First-principles data

crystal, symmetry, system, theory, remark, result, measured
InGa2N3, P63mc, -, DFT-PBE, -, second-order elastic constant C33 309.6 GPa; second-order elastic constant C44 65.54 GPa; Hill-averaged Poisson ratio 0.274; estimated Vickers hardness (empirical correlation) 11.86 GPa; v_L (polycrystal) 6.367 km/s; transverse wave speed c_T in a polycrystalline solid 3.552 km/s, -
monoclinic Ag3 Co1 In2 O6, C2/m, lattice parameters set to Na3In2CoO6 values, DFT-PBEsol, -, DOS within ~0.4 eV of E_F 0.348 states/eV per atom, -
trigonal Al5 In1 P6, P31m, -, optB88-vdW, -, theoretical energy gap 2.04 eV, -
orthorhombic Br3 Cs2 Ge2 I3, Pmmm, -, DFT-PBEsol, doubtful: it includes the strain energy of another functional's geometry, formation energy per atom -1.10 eV/atom, -
rhombohedral Ni1 Sn3 Te4, R3m, -, DFT (LDA), -, DOS within ~0.2 eV of E_F 0.552 states/eV per atom, -
pyrite-type TiO2, -, external pressure of 3 GPa, PET-OMat-S (machine-learned potential), -, atomic volume 9.7 Å³ per atom, TiO2 (P42/mnm) at ambient pressure: volume 10.41 Å³/atom (diffraction)
orthorhombic O2 Sn1, C2221, -, SevenNet-0 (machine-learned potential), -, formation energy per atom -1.31 eV/atom, "O2 Sn1 (rutile, P42/mnm): formation enthalpy -138.8 kcal/mol"
cubic C1 Ge7, P-43m, -, GFN1-xTB (tight binding), -, Hill-averaged Poisson ratio 0.310; estimated Vickers hardness (empirical correlation) 5.501 GPa; v_L (polycrystal) 5.106 km/s; transverse wave speed c_T in a polycrystalline solid 2.678 km/s; Debye temperature Θ_D from the average sound velocity 321.9 K, -